Computed values

We ran DFT-PBEsol on CaAgPtGe2 [#119] and found that its lowest zone-center optical phonon frequency (negative if imaginary) is 41.77 cm-1, its ρ_ph(300 K) in the ab plane is 36.26 micro-ohm cm, its phonon-limited electrical resistivity ρ_c at 300 K is 21.78 micro-ohm cm, its dimensionless electron–phonon coupling λ_el-ph is 0.739 and its mean free path of electrons at 300 K is 4.684 nm.

We ran TM on LiAgSO4 [#82] (remark: doubtful) and found that its m_h* (harmonic average over directions) is 8.002 m0.

When LiBa2AgBi2 [P-6m2] is calculated with revM06, the calculated energy band gap is 1.67 eV.

When zinc blende GaSb (ε_biax = +1% in the (001) plane) is calculated with mBEEF, the calculated energy band gap is 0.00 eV. In the lab, unstrained GaSb (cubic, F-43m) shows a band gap of 0.7 eV (300 K).

When KLi2P [#160] is calculated with SCAN (remark: doubtful), the m_h* (harmonic average over directions) is 0.624 m0.

When stannite Cu2CdSnSe4 is calculated with DFT-HSE06, the calculated energy band gap is 0.71 eV. Experiment gives Cu2CdSnSe4 (I-42m) a band gap of 0.96 eV.

When LaY2Sn [#99] is calculated with DFT-r2SCAN, the average DOS within approximately ±0.2 eV of the Fermi level is 0.862 states/eV per atom, the Fermi velocity averaged over the Fermi surface is 3.076 10⁵ m/s, the G_H is 26.34 GPa, the Young's modulus (Voigt–Reuss–Hill average) is 67.03 GPa, the polarization-averaged intraband plasma energy is 3.002 eV and the product of resistivity and electron mean free path, averaged over directions is 21.11 10⁻¹⁶ Ω m².

We ran DFT-HSE06 on NiAs-type AlP [P63/mmc] (at 4 GPa) (remark: without LO-TO splitting) and found that its highest Γ-point phonon frequency is 478 cm-1.